Compound & Symmetry & System & Method & Remark & Result & expt. \\
\hline
CdZnS$_{2}$(11$\bar{2}$0) surface & R3m & 8.0 Å film & HSE03 & - & electron affinity 3.8 eV & - \\
magnesium alanate (MgAl$_{2}$H$_{8}$) & P$\bar{3}$m1 & sheet, 1 layer & LDA & - & electron affinity 3.4 eV & - \\
CoPt & - & (11-20) film, about 8 Å thick ({110} on the underlying cubic axes), with Ir for the outermost Co & vdW-DF-cx & - & workfunction 5.3 eV & - \\
GaAl$_{7}$N$_{8}$ & Pm & neutral V$_{\mathrm{N}}$ (site 3 of 8), 32-atom cell & PBEsol & doubtful & cell spin magnetic moment 0.416 μ_B; largest local magnetic moment (spin contribution) 0.019 μ_B & - \\
wurtzite indium nitride(10$\bar{1}$0) surface & P6$_{3}$mc & 6.2 Å film & PBE & - & electron affinity 4.6 eV & InN (P63mc): electron affinity = 5.8 eV (approximate value) \\
zinc metastannate (ZnSnO$_{3}$) & C2/m & (001)-oriented surface, 5.9 Å film & r²SCAN & - & surface formation energy 0.8 J m⁻² & - \\
HfAl & P-6m2 & (11-20) surface, 9.2 Å film & PBE & - & surface formation energy 1.4 J m⁻² & - \\
indium monosulfide (InS) & C2/m & sheet, 3 layers & HSE06@PBE & - & calculated minimum direct energy gap 2.552 eV & bulk InS (β, orthorhombic): smallest direct gap = 2.58 eV \\
AgInS2 & R-3m & (11-20) surface, 3.8 Å film & PBE & - & electron affinity 3.7 eV & - \\
Ba$_{4}$SnPb$_{3}$S$_{8}$ & P1 & - & PET-OMat-S (machine-learned potential) & - & bulk modulus K 28 GPa & - \\
Sb$_{4}$Se$_{5}$S & Pmn2$_{1}$ & - & SevenNet-0+D3(BJ) (machine-learned potential) & - & enthalpy of formation -0.3 eV/atom & - \\
strontium titanate (SrTiO$_{3}$) & R3m & - & rigid-ion Morse (force field) & doubtful & mean atomic volume 12 Å³ per atom & SrTiO3 (Pm-3m): volume = 11.85 Å³/atom (diffraction) \\
WZrSi$_{2}$(010) surface & Pmc2$_{1}$ & 10.0 Å film & PBEsol & - & surface formation energy 2.2 J m⁻² & - \\
GeSi5N8 & Pm & C substituting for N (site 3 of 8), 1 in 16 & PBE0@PBE & - & calculated maximum gap around the Fermi energy 2.906 eV; calculated energy separation between the highest filled and lowest empty states 2.783 eV; cell spin magnetic moment 1 μ_B; largest local magnetic moment (spin contribution) 0.234 μ_B & - \\
TaSi$_{3}$C$_{4}$ & P3m1 & neutral V$_{\mathrm{Ta}}$, 32-atom cell, from the pure elements & PBE & doubtful: it includes the strain energy of another functional's geometry & defect formation enthalpy ΔH$_{f}$ 2.9 eV & - \\
lanthanum indate (LaInO$_{3}$) & R$\bar{3}$c & - & PBEsol & - & mean atomic volume 14 Å³ per atom & LaInO3 (Pnma): volume = 13.97 Å³/atom (295 K, diffraction) \\
B20 nickel monosilicide & P2$_{1}$3 & Pt$_{\mathrm{Ni}}$, 1 in 16 & optB86b-vdW & doubtful: it includes the strain energy of another functional's geometry & ΔE$_{sub}$ 0.4 eV & - \\
rutile iridium oxide(001) surface & - & 6.3 Å film & PET-OMat-S (machine-learned potential) & - & surface formation energy 2.2 J m⁻² & - \\
copper diselenide (CuSe$_{2}$) & Pnnm & (010)-oriented surface, 12.2 Å film & PBEsol & - & workfunction 5.1 eV & - \\
SbInSeTe$_{2}$ & - & sheet & optB88-vdW & doubtful & electron affinity 4.3 eV & - \\
In2Ga2S3Se & P3m1 & - & r²SCAN+D3(BJ) & - & calculated maximum gap around the Fermi energy 1.198 eV; calculated energy separation between the highest filled and lowest empty states 1.198 eV & - \\
Si$_{2}$GeN$_{4}$(010) surface & P2$_{1}$/m & 5.9 Å film & PBE0@PBE & - & calculated E$_{g}$ 3.7 eV & - \\
Ge$_{2}$SbAuTe$_{5}$ & P3m1 & - & rev-vdW-DF2 & - & lattice parameter a 4.226 Å; length of lattice vector c 16.06 Å & - \\
ZrCo$_{2}$ & Fd$\bar{3}$m & - & revPBE & - & electronic density of states near the Fermi level (within about 0.4 eV) 1.193 states/eV per atom & - \\
HfO2 & Pbca & (001) surface, 15.3 Å film & LDA & - & valence band maximum below the vacuum level 7.6 eV & - \\
SnSiO$_{4}$ & P2 & neutral Li$_{\mathrm{i}}$, 36-atom cell, from the pure elements & MACE-MPA-0+D3(BJ) (machine-learned potential) & - & defect formation enthalpy ΔH$_{f}$ -3.3 eV & - \\
Pb$_{4}$S$_{2}$SeTe & P2/m & neutral Pb$_{\mathrm{S}}$ (site 1 of 2), 32-atom cell & PBE & - & average displacement of first-nearest-neighbor atoms away from the defect site 0.144 Å; greatest distance moved by any host atom 0.167 Å & - \\
Si$_{3}$Ge$_{2}$Sn & P3m1 & - & HSE03 & - & calculated minimum direct energy gap 0.521 eV & - \\
Zn3S2Se & Imm2 & (100) surface, 5.7 Å film & LDA & - & valence band maximum below the vacuum level 6.0 eV & - \\
Pb$_{3}$CdSeTe$_{3}$ & Amm2 & - & PBEsol & - & hole conductivity effective mass (directional harmonic mean) 0.092 m_0 & - \\
HfTiSi$_{2}$(010) surface & Pmc2$_{1}$ & 10.3 Å film & LDA & - & electronic density of states near the Fermi level (within about 0.2 eV) 0.717 states/eV per atom & - \\
PdTeSe(11$\bar{2}$0) surface & P3m1 & 5.9 Å film & rev-vdW-DF2 & - & workfunction 5.2 eV & - \\